According to r²SCAN+U, La3NiAl2O9 in P-3m1 has a states at the Fermi level of 0.11 per eV per atom.
According to r²SCAN with spin–orbit coupling, NaZn2GaO4 in I-42m, No. 121 has a valence spin splitting of 0.00 meV and a conduction spin splitting of 0.00 meV.
According to DFT (r2SCAN), CoIrZn in I4mm has a site moments (Co) of 1.94 μB, a site moments (Ir) of 0.58 μB and a site moments (Zn) of -0.04 μB.
According to DFT (r2SCAN), YIrC2 in Amm2, No. 38 has a states at the Fermi level of 0.23 per eV per atom.
According to DFT (r2SCAN), W3Fe in Cmmm, No. 65 has a largest spin moment within a sphere of 2.63 μB.
At the r²SCAN+rVV10 level, Ti2NbS6 in C2/m, No. 12 shows an electrons per atom (filled shells, Ti 3d) of 2.7, an electrons per atom (filled shells, Nb 4d) of 3.9, an electrons per atom (filled shells, S 3p) of 4.5 and a band centre from the Fermi level (filled shells, S 3p) of -3.42 eV.
According to DFT (r2SCAN), CrPt5 in P-62m has a volume of 15 Å³ per atom.
According to r²SCAN+rVV10, CaY4Te5 in I4/m, No. 87 has a mean Bader charge (Ca) of 1.39 e, a mean Bader charge (Y) of 1.65 e and a mean Bader charge (Te) of -1.59 e.
At the r²SCAN+U level, La2FeGeO6 in P-1, No. 2 shows an elastic constant (C45) of -7.7 GPa, an elastic constant (C46) of -2.6 GPa and an elastic constant (C56) of -10.7 GPa.
At the DFT (r2SCAN) level, CaPdSb in P-6m2, No. 187 shows a formation energy of -1.0 eV per atom.
At the DFT (r2SCAN) level, TaNiVS4 in Imma shows a states at the Fermi level per eV per atom of its element (Ni 3d) of 0.71, a states at the Fermi level per eV per atom of its element (Ta 5d) of 0.44, a states at the Fermi level per eV per atom of its element (V 3d) of 0.43 and a states at the Fermi level per eV per atom of its element (S 3p) of 0.11.
According to r²SCAN+rVV10, CsGdZnTe3 in Cmcm, No. 63 has an elastic constant (C44) of 6.7 GPa, an elastic constant (C55) of 17.5 GPa and an elastic constant (C66) of 15.6 GPa.
According to r²SCAN+U, Mg2Mn3O8 in Pmn21, No. 31 has a hole mass (along b) of 8.2 m_e, a hole mass (along a) of 14 m_e and a hole mass (along c) of 24 m_e.
At the DFT (r2SCAN) level, Y3Rh4Zn in P4/mmm, No. 123 shows a wavelength (dip in reflectance) of 410 nm and a reflectance (dip in reflectance) of 35 %.
At the DFT (r2SCAN) level, SrCa(CO3)2 in C2/c shows a volume of 13 Å³ per atom. In experiments on SrCa(CO3)2 (Pmc21), the volume is 12.24 Å³/atom (diffraction).
At the DFT (r2SCAN) level, Sc2Nb3Si3 in Amm2, No. 38 shows a plasma frequency of 2.02 eV, a rms Fermi velocity of 2.77 ×10⁵ m/s, a resistivity times mean free path of 38.0 ×10⁻¹⁶ Ω m², a lowest plasma frequency of 1.44 eV, a highest plasma frequency of 2.67 eV and a resistivity times mean free path along best axis of 26.2 ×10⁻¹⁶ Ω m².